At the DFT (PBEsol) level, In3Ga2P2Sb3 (R3m) shows a second-order elastic constant C44 of 23.73 GPa, a Hill-averaged Poisson ratio of 0.294, an empirical Vickers hardness estimate of 3.758 GPa, an isotropic aggregate V_P of 4.010 km s⁻¹, an isotropic aggregate V_S of 2.165 km s⁻¹ and a Debye temperature Θ_D from the average sound velocity of 235.6 K.

At the PET-OMAD-S (machine-learned potential) level, Be2CuGaSe4 (#121) shows a second-order elastic constant C44 of 52.91 GPa, a Hill-averaged Poisson ratio of 0.271, an isotropic aggregate V_P of 4.940 km s⁻¹, an isotropic aggregate V_S of 2.771 km s⁻¹ and a Debye temperature Θ_D from the average sound velocity of 343.6 K.

According to MACE-MPA-0 (machine-learned potential), β-tin(IV) nitride has a second-order elastic constant C44 of 27.84 GPa, an ω_max(Γ) of the simulation cell of 704.6 cm^-1, a Hill-averaged Poisson ratio of 0.370, an empirical Vickers hardness estimate of 5.520 GPa, an isotropic aggregate V_P of 5.562 km s⁻¹ and an isotropic aggregate V_S of 2.526 km s⁻¹. As measured, Sn3N4 (Fd-3m) has a nanoindentation hardness of 13 GPa (polycrystal, load 0.003 N, nanoindentation).

At the PET-MAD-S 1.6 (machine-learned potential) level, AuIn2 (I4/mcm) shows a second-order elastic constant C44 of 4.80 GPa, a Hill-averaged Poisson ratio of 0.417, an isotropic aggregate V_P of 2.552 km s⁻¹, an isotropic aggregate V_S of 0.965 km s⁻¹ and a Debye temperature Θ_D from the average sound velocity of 115.6 K. In experiments on AuIn2 (CaF2 type, Fm-3m), the Debye temperature is 187 K (calorimetric, extrapolated to 0 K).

According to PET-MAD-S 1.6 (machine-learned potential), ZrTi2AgN (P4/mmm) has a second-order elastic constant C44 of 53.27 GPa and a Hill-averaged Poisson ratio of 0.328.

According to PET-OMat-S (machine-learned potential), La5InSe4 (#87) has a second-order elastic constant C44 of 14.55 GPa, a Hill-averaged Poisson ratio of 0.294, an isotropic aggregate V_P of 3.830 km s⁻¹, an isotropic aggregate V_S of 2.068 km s⁻¹ and a Debye temperature Θ_D from the average sound velocity of 221.4 K.

According to MACE-MPA-0 (machine-learned potential), Hf3RuZn2 (P4/mmm) has a second-order elastic constant C44 of 66.84 GPa, a Hill-averaged Poisson ratio of 0.318, an isotropic aggregate V_P of 4.129 km s⁻¹, an isotropic aggregate V_S of 2.131 km s⁻¹ and a Debye temperature Θ_D from the average sound velocity of 272.8 K.

At the r2SCAN meta-GGA level, Cs2MgMnF6 (#123) shows a second-order elastic constant C44 of 44.79 GPa, a largest on-site spin moment of 4.631 μB, a Hill-averaged Poisson ratio of 0.274, an isotropic aggregate V_P of 4.993 km s⁻¹, an isotropic aggregate V_S of 2.784 km s⁻¹ and a Debye temperature Θ_D from the average sound velocity of 371.1 K.

At the MACE-MPA-0 (machine-learned potential) level, Mn2Fe5Co (#156) shows a second-order elastic constant C44 of 59.55 GPa, a Hill-averaged Poisson ratio of 0.299, an isotropic aggregate V_P of 5.781 km s⁻¹, an isotropic aggregate V_S of 3.093 km s⁻¹ and a Debye temperature Θ_D from the average sound velocity of 470.2 K.

At the SevenNet-l3i5+D3(BJ) (machine-learned potential) level, Na2PtC6N6 (#162) shows a second-order elastic constant C44 of 17.47 GPa, a Hill-averaged Poisson ratio of 0.297, an isotropic aggregate V_P of 3.457 km s⁻¹, an isotropic aggregate V_S of 1.857 km s⁻¹ and a Debye temperature Θ_D from the average sound velocity of 243.5 K.

At the GAM level, cadmium(II) selenide (#136) shows a second-order elastic constant C44 of 11.00 GPa and a Hill-averaged Poisson ratio of 0.351. Experimentally, CdSe (P63mc) has a Poisson's ratio of 0.37.

At the PET-OMat-S (machine-learned potential) level, CaCu2Al (#166) shows a second-order elastic constant C44 of 17.33 GPa, a Hill-averaged Poisson ratio of 0.260, an isotropic aggregate V_P of 4.899 km s⁻¹, an isotropic aggregate V_S of 2.789 km s⁻¹ and a Debye temperature Θ_D from the average sound velocity of 343.1 K.

According to r²SCAN+rVV10, ZnTe (P4/nmm) has a second-order elastic constant C44 of 13.45 GPa and a Hill-averaged Poisson ratio of 0.231. When ZnTe (F-43m) is measured, the Poisson's ratio is 0.3.

At the SevenNet-l3i5 (machine-learned potential) level, Ga4Al2N3AsP2 (#146) shows a second-order elastic constant C44 of 25.12 GPa, an ω_max(Γ) of the simulation cell of 468.5 cm^-1, a ΔE_mix vs. R3 Ga4Al2N3P3 and R3 Ga4Al2N3As3 of 1.587 meV per atom, a Hill-averaged Poisson ratio of 0.348, an empirical Vickers hardness estimate of 3.910 GPa and an isotropic aggregate V_P of 5.008 km s⁻¹.

At the PET-OMat-S (machine-learned potential) level, HfZrSn (P-62m) shows a second-order elastic constant C44 of 65.22 GPa, a Hill-averaged Poisson ratio of 0.303, an isotropic aggregate V_P of 4.343 km s⁻¹, an isotropic aggregate V_S of 2.308 km s⁻¹ and a Debye temperature Θ_D from the average sound velocity of 270.8 K.

According to PET-MAD-S 1.6 (machine-learned potential), Pd7SnGe2 (#139) has a second-order elastic constant C44 of 55.72 GPa, a Hill-averaged Poisson ratio of 0.339, an isotropic aggregate V_P of 4.499 km s⁻¹, an isotropic aggregate V_S of 2.218 km s⁻¹ and a Debye temperature Θ_D from the average sound velocity of 293.2 K.